Crystal & Space group & Case & Theory & Remark & Result & experimental value \\
\hline
Bi3SbO2S4 & Cm & at 4.5 GPa & DFT (r2SCAN) & doubtful & directionally averaged hole effective mass (harmonic mean) 0.974 m_e & - \\
BiRbZn & P4/nmm & - & DFT (r2SCAN) & - & calculated electronic band gap 0.0 eV & - \\
Ta2TiSi3C6 & P3m1 & +1% biaxial strain in the (11-20) plane & PET-OMat-S (machine-learned potential) & - & ΔE vs. the undeformed cell 2.953 meV atom⁻¹; average in-plane stress (tensile positive) 3.878 GPa & - \\
NpO5Se & - & two-dimensional crystal & DFT (r2SCAN) & - & formation energy -2.0 eV atom⁻¹ & - \\
δ-NW & P-6m2 & +4.5% uniaxial strain along [0001], other dimensions held & DFT (r2SCAN) & - & N(E) within ~0.2 eV of E_F 0.544 states/eV per atom; mean Fermi velocity ⟨v_F⟩ 6.937 10⁵ m/s; ΔE vs. the undeformed cell 40.59 meV atom⁻¹; uniaxial normal stress (compression negative) 28.33 GPa & - \\
Hf3NbO8 & Cmmm & -2% uniaxial strain along [001] & DFT (r2SCAN) & - & maximum distance from Nb to its first-shell neighbors 2.185 Å; strain averaged over the two transverse directions 0.787 % & - \\
S6SeTeTi4 & P1 & on the lattice of Mo4S6TeSe & r2SCAN+D3(BJ) & - & mean nearest-neighbour distance 2.405 Å; average of the 6 shortest interatomic distances from the Ti site 2.456 Å & - \\
cubic perovskite F3NiTl & - & - & r2SCAN+rVV10 & not the ground state & mean atomic volume 13 Å³ per atom & - \\
K2MgBr2Cl2 & I4/mmm & - & PET-MAD-S 1.6 (machine-learned potential) & - & formation energy -2.1 eV atom⁻¹ & - \\
C16H4F6P2Se2 & P-1 & - & r2SCAN+D3(BJ) & - & calculated min. direct gap 1.676 eV & - \\
MgZnSn & P63/mmc & - & DFT (r2SCAN) & - & density 5.642 g/cm^3; mean nearest-neighbour distance 2.873 Å; a-axis length 4.782 Å; lattice constant c 6.195 Å; average of the 3 shortest interatomic distances from the Sn site 2.761 Å & - \\
Bi2S9Si3 & P6_3/m & - & r2SCAN+D3(BJ) & - & calculated electronic band gap 2.2 eV & - \\
CrZn12 & Im-3 & - & HSE12s & not the ground state & N(E) within ~0.4 eV of E_F 0.310 states/eV per atom; degree of spin polarisation around E_F 4.11 %; largest atomic spin magnetic moment 4.067 μB & - \\
Cu2SnS3 & P-3m1 & on the lattice of Cd2SnS3 & PET-MAD-S 1.6 (machine-learned potential) & - & modulus of rigidity (Hill average) 15.57 GPa; Hill-averaged Young's modulus 38.35 GPa; elastic stiffness constant C11 98.33 GPa; elastic stiffness constant C12 19.56 GPa; elastic stiffness constant C13 -1.46 GPa; elastic stiffness constant C33 28.93 GPa & - \\
In2O4Sr & R-3m & on the lattice of SrBi2O4 & M08-HX & - & calculated electronic band gap 4.5 eV & unstrained In2O4Sr (orthorhombic, Pnma): band gap = 3.67 eV (powder, diffuse reflectance) \\
ordered Hf1.5Ti0.5N & Amm2 & +1% biaxial strain in the (001) plane & DFT (r2SCAN) & - & mean atomic volume 15 Å³ per atom & - \\
Ca2GeSnZn2 & P-6m2 & - & hybrid DFT (HSE06) & - & formation energy -0.5 eV atom⁻¹ & - \\
CrCu2Pd5 & I4/mmm & - & MACE-MPA-0 (machine-learned potential) & not the ground state & lowest optical-branch frequency at the BZ center (negative for an imaginary mode) 99.70 cm⁻¹ & - \\
Ru3RhPt2 & P3m1 & - & MACE-MPA-0 (machine-learned potential) & - & mean atomic volume 14 Å³ per atom & - \\
Al4As3Ga2N3 & Cm & - & DFT (PBEsol) & - & mean atomic volume 16 Å³ per atom & - \\
CaFeGe2 & Cmcm & - & PBEsol+DMFT & - & largest screened d-shell local moment in the paramagnetic phase 1.181 μB; largest instantaneous d-electron local moment 1.994 μB; quasiparticle mass enhancement factor m*/m_b 2.259 & - \\
CNi3 & P6_322 & - & r2SCAN+rVV10 & - & calculated electronic band gap 0.0 eV & - \\
Zn3STe2 & Imm2 & - & Stillinger-Weber (force field) & - & mean atomic volume 25 Å³ per atom & - \\
Ta4W5 & C2/m & - & PET-OMat-S (machine-learned potential) & - & formation energy -0.1 eV atom⁻¹ & - \\
Co2MoTi & I4/mmm & at 5 GPa & DFT (PBEsol) & - & N(E) within ~0.2 eV of E_F 1.080 states/eV per atom; mean Fermi velocity ⟨v_F⟩ 3.469 10⁵ m/s & - \\
beta-W & - & - & DFT (LDA) & doubtful: the k-mesh, or the interpolation on it, may be too coarse & N(E) within ~0.2 eV of E_F 0.367 states/eV per atom & - \\
quartz (O2Si) & P3_221 & +3.6% shear strain between [11-20] and [0001] & HLE17 & - & calculated min. direct gap 7.370 eV & unstrained O2Si (P42/mnm): optical gap = 8.75 eV (single crystal, 290 K, optical absorption threshold) \\
AuV & P4/mmm & -1.5% uniaxial strain along [001] & PBEsol+SOC & - & N(E) within ~0.2 eV of E_F 1.360 states/eV per atom; mean Fermi velocity ⟨v_F⟩ 3.152 10⁵ m/s & - \\
Bi3BrO4 & P4/mmm & - & AM05 & - & mean atomic volume 18 Å³ per atom & Bi3BrO4 (Pnna): volume = 19.23 Å³/atom (diffraction) \\
Ni6PdW & P4/mmm & - & DFT (PBEsol) & - & N(E) within ~0.2 eV of E_F 0.864 states/eV per atom & - \\
BCr2 & Fddd & +1.2% biaxial strain in the (001) plane & HSEsol & - & N(E) within ~0.4 eV of E_F 0.488 states/eV per atom & - \\
ordered Hg0.6Zn0.4Te & Cm & - & DFT (PBEsol) & - & average of the 4 shortest interatomic distances from the Hg site 2.810 Å & - \\